First-principles data

ordered Si0.5Ge0.5 (space group P-6m2), (10-10) biaxial strain, ε = -0.5%; MACE-MPA-0 (machine-learned potential) (remark: without LO-TO splitting); highest optical phonon frequency at Γ 400 cm-1 [measured: Si0.5Ge0.5 (diamond-type random alloy, Fd-3m): highest zone-centre phonon 490 cm⁻¹ (film, 300 K, Raman scattering)]
TlSe (space group I4/mcm); DFT-LDA (remark: without LO-TO splitting); highest optical phonon frequency at Γ 196 cm-1
ordered Ga0.5Al0.5Sb (space group R3m); PBE+D3(BJ) (remark: without LO-TO splitting); highest optical phonon frequency at Γ 320 cm-1
wurtzite aluminum antimonide; DFT (PBEsol) (remark: without LO-TO splitting); highest optical phonon frequency at Γ 319 cm-1 [measured: AlSb (F-43m): highest zone-centre phonon 319 cm⁻¹ (infrared reststrahlen reflectivity)]
tetragonal rutile stannic oxide, +3.6% [100]/[001] shear strain; AM05 (remark: without LO-TO splitting); highest optical phonon frequency at Γ 717 cm-1 [measured: unstrained SnO2 (P42/mnm): highest zone-centre phonon 781 cm⁻¹ (Raman)]
AuAgO8I2 (space group R3m); MACE-MPA-0+D3(BJ) (machine-learned potential) (remark: without LO-TO splitting); highest optical phonon frequency at Γ 757 cm-1
PdTe2 (space group P-3m1), +2% uniaxial strain along [1-100], other dimensions held; MACE-MPA-0 (machine-learned potential) (remark: without LO-TO splitting); highest optical phonon frequency at Γ 152 cm-1
ordered AlSe0.75S0.25 (space group P3m1); r²SCAN+rVV10 (remark: without LO-TO splitting); highest optical phonon frequency at Γ 474 cm-1
hexagonal diamond Si (space group P63/mmc), -1.2% uniaxial strain along [1-100]; SCC-DFTB (tight binding) (remark: without LO-TO splitting); highest optical phonon frequency at Γ 510 cm-1 [measured: unstrained Si (4-layer polytype, P63/mmc): highest zone-centre phonon 516 cm⁻¹ (powder, Raman at room temperature)]
Cu2CdO4 (space group I41/a); SevenNet-0 (machine-learned potential) (remark: without LO-TO splitting); highest optical phonon frequency at Γ 605 cm-1
Be3Ga (space group P-6m2); MACE-MPA-0 (machine-learned potential) (remark: doubtful: it relaxed to a cell whose proportions differ from the given one's by over 8%; without LO-TO splitting); highest optical phonon frequency at Γ 547 cm-1
CuAu-I ordered GaInAs2 (space group P-4m2), +1% biaxial strain in the (001) plane; DFT (PBEsol) (remark: without LO-TO splitting); highest optical phonon frequency at Γ 232 cm-1
Ba2SrPbO (space group P4/mmm), (001)-plane biaxial strain: +3.6%, cell clamped out of plane; DFT (PBE) (remark: without LO-TO splitting); highest optical phonon frequency at Γ 164 cm-1
silicon carbide (space group P3m1), +3.38% [0001]/[1-100] shear strain; DFT (PBEsol) (remark: without LO-TO splitting); highest optical phonon frequency at Γ 919 cm-1 [measured: unstrained SiC (3-layer polytype, F-43m): highest zone-centre phonon 795 cm⁻¹ (Raman)]
K2AuAs (space group Cmcm), (001) biaxial strain, ε = -1%; DFT (PBEsol) (remark: without LO-TO splitting); highest optical phonon frequency at Γ 218 cm-1
ScGaAlInO6 (space group R3), +0.75% [0001] uniaxial strain; SevenNet-0+D3(BJ) (machine-learned potential) (remark: without LO-TO splitting); highest optical phonon frequency at Γ 655 cm-1
ordered HgSe0.5Te0.5 (space group P3m1), +3% [11-20] uniaxial strain, lateral dimensions fixed; Stillinger-Weber (force field) (remark: without LO-TO splitting); highest optical phonon frequency at Γ 200 cm-1
YCuTe2 (space group P3m1); DFT (PBEsol) (remark: without LO-TO splitting); highest optical phonon frequency at Γ 184 cm-1
Fe3Ni5 (space group Pmm2); PET-OMat-S (machine-learned potential) (remark: without LO-TO splitting); highest optical phonon frequency at Γ 294 cm-1
Al3Zn (space group Pm-3m); PET-OMat-S (machine-learned potential) (remark: without LO-TO splitting); highest optical phonon frequency at Γ 291 cm-1
SnPtS2Se2 (space group P2/m); r²SCAN+rVV10 (remark: without LO-TO splitting); highest optical phonon frequency at Γ 312 cm-1
zinc-blende ZnS, (111) biaxial strain, ε = +1%; WC (remark: without LO-TO splitting); highest optical phonon frequency at Γ 277 cm-1 [measured: unstrained ZnS (F-43m): highest zone-centre phonon 277 cm⁻¹ (Raman scattering at room temperature)]
ordered Mg0.25Hg0.25Zn0.5Te (space group P-4m2), -2.25% [100] uniaxial strain, lateral dimensions fixed; r2SCAN meta-GGA (remark: without LO-TO splitting); highest optical phonon frequency at Γ 292 cm-1
fluorite-type barium chloride, +1.5% [001] uniaxial strain, lateral dimensions fixed; DFT (PBEsol) (remark: without LO-TO splitting); highest optical phonon frequency at Γ 162 cm-1
Al2NP (space group R3m); DFT (PBEsol) (remark: without LO-TO splitting); highest optical phonon frequency at Γ 641 cm-1
In4Ga4P3As5 (space group P3m1); MACE-MPA-0 (machine-learned potential) (remark: without LO-TO splitting); highest optical phonon frequency at Γ 337 cm-1
As3Sb (space group Pm); DFT (PBEsol) (remark: without LO-TO splitting); highest optical phonon frequency at Γ 211 cm-1
GaBP2 (space group R3m); DFT-LDA (remark: without LO-TO splitting); highest optical phonon frequency at Γ 737 cm-1
HfWC (space group P3m1); PET-OMat-S (machine-learned potential) (remark: without LO-TO splitting); highest optical phonon frequency at Γ 634 cm-1
Ti3VSi2Ge2 (space group Pmmm), at 8 GPa; r2SCAN meta-GGA (remark: without LO-TO splitting); highest optical phonon frequency at Γ 394 cm-1
ZrO2 (space group P42/nmc), -3% biaxial strain in the (110) plane; DFT (PBE) (remark: without LO-TO splitting); highest optical phonon frequency at Γ 663 cm-1 [measured: unstrained ZrO2 (tetragonal, P42/nmc): highest zone-centre phonon 648 cm⁻¹ (powder, Raman spectroscopy)]
Ru3O (space group P-31c); PET-OMAD-S (machine-learned potential) (remark: without LO-TO splitting); highest optical phonon frequency at Γ 376 cm-1